Calculated properties

Experimentally, CoFe3 (phase not stated) has a saturation moment per atom of 2.5 μB (approximate peak value of Fe-Co alloys near this composition). LDA (VWN) predicts that CoFe3 (space group Cmmm) has a net magnetization of 2.03 μB/atom.
Experimentally, unstrained BaZr0.5Sn0.5O3 (alloy, Pm-3m) has a band gap of 4.2 eV (UV-vis diffuse reflectance at room temperature). PBEsol predicts that Ba2ZrSnO6 (space group P4/mmm) (+1% biaxial strain in the (001) plane) has a calculated energy gap of 2.17 eV.
r2SCAN predicts that Nb2AsP (space group Cm) (-4.5% axial strain in the [100] direction) has an average volume per atom of 16.4 Å³ per atom.
PET-OMat-S (machine-learned potential) gives NiWF6 (space group R-3) an average volume per atom of 14.3 Å³ per atom.
PBEsol gives Pb4Pd (space group Ccce) an average volume per atom of 26.9 Å³ per atom.
LDA gives bütschliite CaK2C2O6 (-1.5% equibiaxial strain in (0001)) a calculated minimum direct energy gap of 4.234 eV.
GFN1-xTB (tight binding) predicts that MoW2NbS8 (space group P3m1) (+2% equibiaxial strain in (0001)) has an average volume per atom of 17.6 Å³ per atom.
MACE-MPA-0 (machine-learned potential) predicts that ZrTiC2 (space group P4/mmm) has a B_0 of 236 GPa.
PET-OMat-S (machine-learned potential) gives Co3RuSi4 (space group R3) an E_f of -0.60 eV atom⁻¹.
PBEsol predicts that a two-dimensional structure of SnSiS2Se2 (biaxial strain ε_∥ = +1.5%) (remark: doubtful) has an E_vac − E_VBM of 6.11 eV.
PBE predicts that Ni2Cu3Al3 (space group P-6m2) has an E_f of -0.28 eV atom⁻¹.
PBE gives MgCuPBr (space group Pmm2) a DOS within ~0.2 eV of E_F of 0.295 states/eV per atom and an average Fermi velocity of 4.064 10⁵ m/s.